DFT results

InAlP2 (P-4m2)
functional: GW (G0W0 from PBEsol)
computed E_gap: 2.15 eV
measured: In0.5Al0.5P (zincblende random alloy, F-43m): smallest direct gap 2.6 eV (film, low-temperature optical absorption)

Ba2CdWO6 (Fm-3m), lattice parameters set to Ba2MgWO6 values
functional: LDA
computed E_gap: 2.76 eV